DFT results

Q: What does PBE+U give for Cr₃FeLi₄O₈ in P-4m2?
A: The ΔHf is -2.22 eV per atom.

Task: estimate the r2SCAN meta-GGA result for AlAuK₂As₂ in P4₂/m.
Answer: ΔHf -0.65 eV per atom

Q: What does PBE-1/2 on H 1s and O 2p give for TbHO in Pnma (shells: H 1s O 2p) (remark: 4f levels left out)?
A: The offset ΔEg of the smallest direct gap above the bandgap in PBE-1/2 (corrected shells: H-1s, O-2p) is 0.58 eV.

Task: estimate the r2SCAN+rVV10 result for ScBiO₂Br₂ in P4mm.
Answer: net spin moment 0.00 Bohr magnetons per atom

Task: estimate the r2SCAN+rVV10 result for Mo₄La₃O₁₆F in P-1.
Answer: ΔHf -2.85 eV per atom

Task: estimate the r2SCAN+rVV10 result for Cr2O4(IO3) in P1 (remark: the magnetic order is undecided).
Answer: net spin moment 0.30 Bohr magnetons per atom

Task: estimate the DD-RSH-CAM with spin-orbit coupling result for ScLuCl₃ in C2/m.
Answer: computed DD-RSH-CAM Eg(min. direct) − Eg(fundamental) 0.12 eV

Q: What does HSE06 hybrid DFT give for Pb₂Na₂CsCl₇ in I4/mmm?
A: The computed Eg^dir is 3.00 eV.

Q: What does HSE06 hybrid DFT give for ZnY₂K₂O₅ in P3m1?
A: The ΔHf is -2.56 eV per atom.

Measurements on Li2PdF6 (P21/c) find a volume of 10.73 Å³/atom (diffraction).
Q: What does r2SCAN+rVV10 give for Li2PdF6 in C2/m?
A: The cell volume per atom is 11.0 Å³ per atom.

Task: estimate the DFT (PBE) result for PdOsNp in P3m1.
Answer: cell volume per atom 18.3 Å³ per atom

Task: estimate the r2SCAN+rVV10 result for MgB₂O₄ in C2/c.
Answer: net spin moment 0.00 Bohr magnetons per atom

Q: What does r2SCAN meta-GGA give for CrRbH₂O in Ama2?
A: The ΔHf is -0.93 eV per atom.

Q: What does r2SCAN meta-GGA give for YRbF₄ in P2₁/c?
A: The mass density is 4.35 g/cm^3 and the E_coh is 5.38 eV per atom.

Q: What does r2SCAN+rVV10 give for SnCu₂SiS₄ in P3₁21?
A: The mass density is 4.23 g/cm^3, the signed distance to the hull of all other phases (positive above) is 46 meV atom⁻¹ and the E_coh is 4.11 eV per atom.

Task: estimate the r2SCAN meta-GGA result for NiCuF₄ in P2₁/c.
Answer: cell volume per atom 11.1 Å³ per atom

Task: estimate the r2SCAN meta-GGA result for CuPt-ordered AlGaAs₂.
Answer: computed VBM–CBM gap 1.34 eV

Task: estimate the a learned potential, which relaxed it where DFT didn't result for MnCuPO₅ in C2/c.
Answer: relaxed volume (MLIP only) 10.86 Å³ per atom, energy of formation from structural optimisation using only a machine-learning force field -1.975 eV per atom and energy above hull after MLIP-only relaxation 26 meV atom⁻¹

Task: estimate the r2SCAN meta-GGA result for Ir₅Gd in P6/mmm.
Answer: modulus of rigidity 103 GPa and modulus of elasticity 271 GPa

Q: What does DFT (PBE) give for InCd₂KTe₄ in I-42m?
A: The ΔHf is -0.51 eV per atom.

Task: estimate the r2SCAN+rVV10 result for CuAgGeTe₃ in Cc.
Answer: cell volume per atom 28.4 Å³ per atom

Q: What does r2SCAN meta-GGA give for Pb2Fe5O9 in P-3m1?
A: The cell volume per atom is 14.1 Å³ per atom.

Task: estimate the r2SCAN meta-GGA result for ZnCdPd₂ in I4/mmm (non-spin-polarized).
Answer: ΔHf -0.48 eV per atom

Task: estimate the r2SCAN meta-GGA result for Fe₂Se₃ in Cc.
Answer: mass density 4.69 g/cm^3 and E_coh 3.69 eV per atom

Q: What does r2SCAN+U give for HoCu3Fe4O12 in Im-3?
A: The ΔHf is -1.62 eV per atom.

Task: estimate the r2SCAN meta-GGA result for WEu₂CaO₆ in C2/m.
Answer: net spin moment 1.40 Bohr magnetons per atom

Task: estimate the DFT (PBE) result for Nb₃RbO₆ in P-62m.
Answer: mass density 4.59 g/cm^3, signed distance to the hull of all other phases (positive above) 37 meV atom⁻¹, E_coh 6.44 eV per atom and D(EF) 0.34 per eV per atom

Task: estimate the HSE06 hybrid DFT result for PbBa₂PoO₆ in C2/m.
Answer: net spin moment 0.00 Bohr magnetons per atom

Task: estimate the DFT (PBEsol) result for Ir₄ScGd in F-43m.
Answer: thermal pressure coefficient at 300 K (PBEsol) 5.15 MPa/K

Q: What does HSE06 hybrid DFT give for Ti₂Y₂O₅Se₂ in I4/mmm?
A: The computed VBM–CBM gap is 1.30 eV.

Q: What does r2SCAN+rVV10 give for Li4PrZnSb3 in R3m (metal: Li, role: anode)?
A: The V_avg (vs. Li, lower cutoff 0.05 V) is 0.54 V, the specific capacity for lithium down to 0.05 V is 179 mAh/g and the relative volume change upon reaction with lithium down to 0.05 V is 21 %.

Task: estimate the r2SCAN+U+rVV10 result for MnRbO₂ in P2₁/m.
Answer: highest magnetic moment on any atom 3.29 Bohr magnetons, saturation magnetisation μ_0M_s 0.00 T and energy of the lowest non-ferromagnetic order relative to the ferromagnetic state -46.9 meV per magnetic atom